| formula | space group | theory | remark | highest-frequency Γ mode without LO–TO splitting [1/cm] | experimental value |
|---|---|---|---|---|---|
| SnPbTe2 | R-3m, no. 166 | r2SCAN+rVV10 | without LO-TO splitting | 111 | Pb0.5Sn0.5Te (alloy, cubic rocksalt, Fm-3m): highest zone-centre phonon 41.13 cm⁻¹ (300 K, inelastic neutron scattering) |